Simulation summary

Crystal  Space group  Case  Theory  Remark  Result  experiment
hcp Al  No. 194  -  r²SCAN  -  V/N 16.0 Å³/atom  Al (Fm-3m): volume 16.60 Å³/atom (diffraction)
Ti3Ge2N2(10-12) surface  No. 164  -  r²SCAN  -  E_vac − EF 3.44 eV  -
Hg5Cd12GeSe6S12  No. 8  -  an optimally tuned hybrid (PBE-based)  -  tuned short-range exact-exchange mixing parameter 29.4 %; second central moment of the Wannier function used in the tuning procedure 3.04 Å²  -
As4Se3S3  No. 8  -  r²SCAN+rVV10  -  mass density 4.51 g cm⁻³; formation energy with respect to competing phases 42 meV atom⁻¹; cohesive energy 3.08 eV per atom  As4Se3S3 (amorphous): density 3.92 g/cm³
W7Tc5Zn2Si22  No. 123  -  r²SCAN  -  mass density 8.81 g cm⁻³; formation energy with respect to competing phases 20 meV atom⁻¹; cohesive energy 5.73 eV per atom; electronic DOS g(EF) 0.11 per eV per atom  -
Th2RhCu2  Cmcm  -  PBEsol  -  net magnetic moment μ 0.00 μB/atom  -
BaGa(BO3)F2  No. 176  -  r²SCAN  -  E_f -3.05 eV per atom  -
Ba3PbO  Imma  -  r²SCAN  -  E_f -1.61 eV per atom  -
TlGaO2(OH)2  No. 8  -  r²SCAN+rVV10  -  mass density 6.79 g cm⁻³; formation energy with respect to competing phases 83 meV atom⁻¹; cohesive energy 3.96 eV per atom  -
Ba8SiO6(100) surface  No. 139  -  r²SCAN  -  γ_surf 0.45 J m⁻²  -
LiSr3AlSb2Se2  No. 10  -  r²SCAN  -  net magnetic moment μ 0.00 μB/atom  -
LiCuMgSiS4  No. 7  -  r²SCANh  -  net magnetic moment μ 0.00 μB/atom  -
Mg5TeSe3S  Cm  -  HSE06+D3  -  net magnetic moment μ 0.00 μB/atom  -
Ba2Al8S13  Pm  -  r²SCAN  -  net magnetic moment μ 0.00 μB/atom  -
LaBi3TeO8  Cm  -  HSE06  -  computed band gap 2.48 eV  -
Ba2Al2S5(100) surface  No. 15  -  r²SCAN  -  γ_surf 0.39 J m⁻²  -
RbCu2Br3  Pnma  -  r²SCAN+rVV10  -  E_f -0.90 eV per atom  -
Se8S  No. 5  -  r²SCAN+rVV10  -  E_f 0.01 eV per atom  -
Cd2NF  I41/amd  -  HSE06+D3  -  E_f -0.53 eV per atom  -
Zr9Ta7N24  R-3  (40-41) surface  r²SCAN  -  γ_surf 1.16 J m⁻²  -
Cu16MnB15S32  No. 81  -  r²SCANh  -  mass density 4.08 g cm⁻³  -
Ga10As13I3  No. 200  -  r²SCAN  -  V/N 23.7 Å³/atom  -
Rb2SrTaO3F3  No. 160  -  DD-RSH-CAM with spin-orbit coupling  -  offset of the lowest direct gap above the band gap calculated with DD-RSH-CAM 0.00 eV  -
B1 LaSb  -  hydrogen at an interstitial site  r²SCAN  -  binding energy of a single interstitial H atom -0.75 eV; excess volume of the cell with one added H atom over the pristine cell -1.2 Å³; change in total magnetic moment of the cell on adding one H atom 0.00 μ_B  -
La3Sb2N  Pnma  -  r²SCAN+rVV10  -  mass density 6.13 g cm⁻³; formation energy with respect to competing phases 38 meV atom⁻¹; cohesive energy 5.39 eV per atom  -
TaNiRh  Ama2  -  r²SCAN  -  V/N 14.1 Å³/atom  -
BaHfSe3(130) surface  No. 63  -  the study of adsorption in HSE06 (starting from r²SCAN+rVV10's structures)  -  adsorption energy E_ads of CO calculated with the HSE06 hybrid functional -0.63 eV  -
SrRuO3(O2)  No. 2  -  r²SCAN  -  V/N 14.6 Å³/atom  -
Bi2Mo3O12  No. 14  -  HSE06  -  computed lowest direct bandgap 3.71 eV; computed SOC-corrected band gap 3.46 eV  band gap 2.88 eV
Sr3BrCl5  No. 12  -  HSE06  -  computed band gap 6.28 eV  -
KPbBiTeO6  No. 146  -  HSE06  -  computed band gap 4.25 eV  -
Li4ZnTeO6  Fdd2  -  HSE06 (on a learned potential's structures, which DFT didn't relax again where its forces were small, with any size correction from that potential's own relaxations, and in HSE06's lattice)  here with no correction for the supercell's size  HSE06 migration energy for vacancy-mediated O diffusion along the most favorable pathway 2.19 eV  -